According to PBE+D3(BJ), trigonal S2SeSn2Te (No. 156) (biaxially strained by +2% in the (0001) plane) has a strain along the (0001) plane normal of -2.174 %.
At the r2SCAN level, cubic O3SrTi (No. 221) (biaxially strained by +0.75% in the (001) plane) shows a strain energy of 1.517 meV per atom and a mean in-plane normal stress in the tension-positive convention of 2.839 GPa.
According to PBEsol, Cd4SSe2Te (P3m1) (+2% biaxial strain in the (0001) plane) has a strain along the (0001) plane normal of -1.865 %.
According to PBEsol, monoclinic GaIn3Se2Te2 (No. 5) (biaxially strained by +1.5% in the (010) plane) has a first-shell Ga bond distance (max.) of 2.659 angstrom and a strain along the (010) plane normal of -1.077 %.
According to MACE-MPA-0 (machine-learned potential), orthorhombic CaIPSr (No. 25) (at 1.5 gigapascals) has a V/N of 41.0 Å³ per atom.
According to PBE, tetragonal Bi2GaTl (No. 123) has a calculated VBM–CBM gap of 0.00 eV.
At the PBE level, zinc-blende AlP (F-43m) shows an arithmetic mean of the Voigt and Reuss shear moduli of 48.70 GPa, an E_VRH of 121.8 GPa, an elastic modulus C11 of 126.1 GPa, an elastic modulus C12 of 59.03 GPa and an elastic modulus C44 of 62.53 GPa.
According to WC, orthorhombic GeLaLiP2 (No. 47) (remark: doubtful) has an electronic DOS in a window of about ±0.2 eV centered on the Fermi energy of 0.291 states/eV per atom.
According to PET-OMat-S (machine-learned potential), orthorhombic Ba2Se3Te3Zr2 (No. 38) has a lowest Γ-point phonon frequency excluding acoustic modes (imaginary reported as negative) of -37.02 1/cm.
At the rev-vdW-DF2 level, trigonal STe3Ti2 (No. 156) shows a V/N of 25.2 Å³ per atom.
At the PBEsol level, A15 SbV3 shows an electronic DOS in a window of about ±0.2 eV centered on the Fermi energy of 0.673 states/eV per atom.
According to PBEsol, 4H-Ge ((10-10) in-plane biaxial strain of +3%, no out-of-plane cell relaxation) has a strain energy of 20.73 meV per atom and a mean in-plane normal stress in the tension-positive convention of 4.502 GPa.
At the PBEsol level, trigonal Al2NP (No. 156) shows a formation enthalpy of -0.71 eV per atom.
According to PBE+D3(BJ), B4N3P (P-6m2) has a formation enthalpy of -0.26 eV per atom.
At the PBEsol level, orthorhombic GeO4Si (No. 31) (biaxially strained by +1.6% in the (001) plane) shows an electron effective mass of 0.35 mₑ.
At the PET-OMat-S+D3(BJ) (machine-learned potential) level, triclinic Al3GaIn2N4P2 (No. 1) shows a V/N of 14.8 Å³ per atom.
At the MACE-MPA-0 (machine-learned potential) level, SiP2O7 (P63/m) shows a V/N of 12.0 Å³ per atom. In experiments on SiP2O7 (P21/c), the volume is 11.01 Å³/atom (diffraction).
At the PBE level, rhombohedral AuCoIn4 (No. 166) (biaxially strained by +2.4% in the (10-10) plane) shows a strain along the (10-10) plane normal of -2.204 %.
At the PBE level, trigonal GeN2Zn (No. 156) shows a relative energy vs. the P21/c polymorph of 119.8 meV per atom.
According to LAK, SbNbBi2I2 (P-6m2) has an electronic DOS in a window of about ±0.2 eV centered on the Fermi energy of 0.648 states/eV per atom.
According to SevenNet-l3i5 (machine-learned potential), FeNi3B2 (Fmm2) has a V/N of 8.7 Å³ per atom.
According to r2SCAN, tetragonal LaNbO4 (No. 115) has a mass per unit volume of 6.506 g/cm3, an average nearest-neighbor distance ⟨d_NN⟩ of 2.154 angstrom, a lattice parameter a of 3.619 angstrom, a unit-cell edge length c of 5.764 angstrom and a La-site bond length averaged over the 4 nearest neighbours of 2.285 angstrom. Experimentally, LaNbO4 (monoclinic, C2/c) has a density of 5.906 g/cm³ (powder, X-ray density, XRD unit cell).
At the SCAN level, cubic Cd3Ta (No. 221) (biaxially strained by +1% in the (001) plane) shows an electronic DOS in a window of about ±0.2 eV centered on the Fermi energy of 0.347 states/eV per atom and a mean magnitude of the group velocity on the Fermi surface of 5.603 10⁵ m/s.
At the PBE level, InMnO3 (P63/mmc) (spins alternating (0001) planes) shows a net magnetic moment μ of 0.00 μB per atom.
At the GW (G₀W₀@PBE) level, rhombohedral STeW (No. 160) shows a calculated minimum direct energy gap of 1.770 eV.
At the PBEsol level, rhombohedral PtS2SiZn3 (No. 166) shows an electronic DOS in a window of about ±0.2 eV centered on the Fermi energy of 0.486 states/eV per atom.
According to RPBE, Fe3CoB4 (Pm) (+1.5% uniaxial strain along [010]) has a net magnetic moment μ of 0.44 μB per atom.
According to LDA, rhombohedral Bi4S3Te3 (No. 160) (remark: doubtful: the gap is so narrow that the bands may be inverted) has a hole conductivity effective mass (directional harmonic mean) of 0.398 mₑ.
According to PET-OMat-S (machine-learned potential), SnWO5 (Pmm2) (remark: doubtful: it relaxed to a cell whose proportions differ from the given one's by over 8%; without LO-TO splitting) has a highest Γ-point phonon frequency of 868 1/cm.
According to PET-OMat-S (machine-learned potential), tetragonal CoCu2Se4Sn (No. 121) has a V/N of 23.2 Å³ per atom. In the lab, it shows a volume of 22.72 Å³/atom (diffraction).
At the PBEsol level, SiO2 (Fddd) (+1% biaxial strain in the (001) plane) shows a lattice parameter a of 4.786 angstrom, a cell length b of 9.578 angstrom, a unit-cell edge length c of 14.63 angstrom, a mass per unit volume of 2.381 g/cm3, an average nearest-neighbor distance ⟨d_NN⟩ of 1.619 angstrom and a shortest Si nearest-neighbour distance of 1.614 angstrom. Measurements on unstrained SiO2 (amorphous, fused quartz glass) find a density of 2.2 g/cm³ (293 K).
At the PET-OMat-S (machine-learned potential) level, rhombohedral NiO3Tl (No. 161) shows a V/N of 11.5 Å³ per atom. Experimentally, NiO3Tl (P21/c) has a volume of 10.66 Å³/atom (diffraction).